formula, symmetry, case, lab value, method, remark, result
Cu2InGaS4, I-42m, -, -, r²SCAN, -, onset of strong absorption (10 per μm) 2.108 eV; reflectance at 589 nm 25.39 %; refractive index at 589 nm 2.948; extinction coefficient at 589 nm 0.466; refractive index at 193 nm 2.304; extinction coefficient at 193 nm 1.686
Ba2SrIn2As4, C2/m, (001) plane strained biaxially by +1.6%, -, r²SCAN, -, "energy relative to the unstrained cell 3.794 meV/atom; mean in-plane stress, positive in tension 1.279 GPa"
Ta2Nb2CN3, Cm, -2% uniaxial strain along [100], -, r²SCAN, -, lattice constant a 11.98 Å; lattice constant b 3.009 Å; lattice constant c 5.183 Å; density 11.73 g/cm³; mean distance to the nearest neighbour 2.176 Å; shortest distance from Ta to its first shell of neighbours 2.165 Å
3R-tantalum(IV) selenide, -, under an applied pressure of 4 GPa, TaSe2 (P63/mmc) at ambient pressure: volume = 21.67 Å³/atom (diffraction), LDA, -, volume 19.4 Å³/atom
InSeO3H, P-1, constrained to the InSeO3F lattice, -, GGA-PBEsol, -, hole mass (harmonic mean over directions) 1.494 m_e
Ba2CePuO6, Fm-3m, -, -, GGA-PBEsol, -, volume 16.8 Å³/atom
La3Cu2Sn4, C2/m, on the lattice of La3Au2Sn4, -, r²SCAN, -, bulk modulus 52 GPa
CuInSeS, P1, "P1 ordered phase, 58% dissimilar pairs", -, HISS, doubtful: it includes the strain energy of another functional's geometry, energy relative to the Cc order 41.32 meV/atom
TaMo3, Immm, -, -, LDA, -, density of states within about 0.2 eV of the Fermi level 0.479 states/eV per atom; mean Fermi velocity 7.367 10⁵ m/s
YAlCl6, C2, (001) plane strained biaxially by +1%, -, r2SCAN+D3(BJ), doubtful, hole mass (harmonic mean over directions) 2.147 m_e
C14H4Cl6N4, P-1, -, -, PET-MAD-S 1.6+D3(BJ) (machine-learned potential), -, lowest optical phonon at the zone centre (negative if imaginary) 44.54 cm⁻¹
Rb2CuPo2, Ibam, -, -, LDA, -, computed band gap 0.00 eV
Fe2Mn2Pd3, R3m, -, -, MACE-MPA-0 (machine-learned potential), not the ground state; without LO-TO splitting, highest zone-center phonon 225 cm-1
Sn5STe4, R-3m, -, -, MACE-MPA-0 (machine-learned potential), -, volume 31.1 Å³/atom
MgZnO2, P3m1, -3% strain applied along the [11-20] axis, -, GGA-PBEsol, -, "energy relative to the unstrained cell 4.275 meV/atom; uniaxial stress, positive in tension -3.798 GPa"
Ti3TaCoAl5, P4mm, -, -, PET-OMat-S (machine-learned potential), -, bulk modulus 125 GPa